DFT results

At the DFT-PBE level, Mg3Au2In2 [I4/mmm] shows a mass per unit volume of 7.81 g cm⁻³, a cohesive energy of 2.55 eV atom⁻¹ and a N(E_F) of 0.37 per eV per atom.
According to r²SCANh, HfSnO₄ [#88] has a net magnetization of 0.00 μB per atom.
At the r²SCAN+rVV10 level, K2NiF4-type Ca₂GeO₄ shows an incompressibility of 160 GPa.
According to hybrid DFT (HSE06), CsRb2YF6 [P-31c] has a calculated band-gap energy of 8.00 eV.
According to DFT (r2SCAN), Cu3Ti-type Cu₃Sn (spin polarization neglected) has a mass per unit volume of 9.16 g cm⁻³, a cohesive energy of 3.70 eV atom⁻¹ and a N(E_F) of 0.26 per eV per atom. As measured, Cu3Sn (orthorhombic Cu3Ti type, Pmmn) has a density of 8.9 g/cm³.
At the DFT (r2SCAN) level, Mn₂O₃ [#14] shows a maximum local magnetic moment of 3.20 μB, a magnetization of 0.00 T and a magnetic energy difference ΔE = E_other − E_FM (lowest-energy other order) of -28 meV per magnetic atom. In the lab, Mn2O3 (Pbca) shows an ordered moment of 3.3 μB (for Mn, 2 K, neutron powder diffraction).
According to DFT (r2SCAN), Li₂Pd₂PtO₇ [#12] has a r2SCAN high-frequency relative permittivity of 6.84.
According to r²SCAN+U, LiMnPO₄ [#33] has an E_form of -2.51 eV atom⁻¹.
At the DD-r²SCANH with spin-orbit coupling level, Ba₂TaO₃N [#71] shows a calculated band-gap energy of 2.32 eV.
According to the Bethe-Salpeter equation (on r²SCAN's bands), cubic Pb₂MgTeO₆ has a BSE binding energy of the lowest singlet exciton of 0.261 eV.
At the r²SCAN+U level, LiNiCoF₆ [#65] shows a mass per unit volume of 4.14 g cm⁻³ and an energy relative to the most stable decomposition products of 7 meV atom⁻¹.
At the r²SCANh level, Be₄In₅Ir₃S₁₆ [#166] shows a net magnetization of 0.00 μB per atom.
At the a test of r²SCAN's magnetic order (no splitting calculated) level, CsMnF₄ [#55] shows an average altermagnetic spin splitting (HSE06) of 0.000 eV.
According to DFT (r2SCAN), Ca₂BeSi₃ [#191] has a net magnetization of 0.00 μB per atom.
At the DFT (r2SCAN) level, Na₁₃Ca₂U₂P₃ [#164] shows a V/N of 35.4 Å³/atom.
According to r²SCAN+rVV10, CaMgSiO4·H2O [Cc] has a net magnetization of 0.00 μB per atom.
According to DFT-PBE, Cr2TiO6 [Fddd] has a mass per unit volume of 4.18 g cm⁻³, an energy relative to the most stable decomposition products of 81 meV atom⁻¹, a cohesive energy of 5.79 eV atom⁻¹ and a N(E_F) of 0.32 per eV per atom.
According to DD-RSH-CAM with spin-orbit coupling, K₃ZnH₅ [#140] has a calculated band-gap energy of 6.51 eV.
At the DFT (r2SCAN) level, LiPF₆ [#132] shows a calculated band-gap energy of 8.32 eV.
According to DFT (r2SCAN), CaZn₂N₂ [#164] has a mass per unit volume of 5.39 g cm⁻³, an energy relative to the most stable decomposition products of -96 meV atom⁻¹ and a cohesive energy of 3.47 eV atom⁻¹.
At the DFT-PBE level, Mn5Pd14 [C2/m] shows a V/N of 15.6 Å³/atom.
At the DFT (r2SCAN) level, Li2Ti3Al5 [P4/mmm] shows an E_form of -0.33 eV atom⁻¹.
According to r²SCAN+U, EuRhGeH [P4/nmm] has a ΔE(2+ → 3+) of 0.57 eV per ion and a volume contraction on going from the divalent to the trivalent state of 11.3 %.
At the r²SCAN+rVV10 level, LiAg2O4 [P2/m] shows a mass per unit volume of 5.87 g cm⁻³, an energy relative to the most stable decomposition products of 207 meV atom⁻¹, a cohesive energy of 3.15 eV atom⁻¹ and a N(E_F) of 0.29 per eV per atom.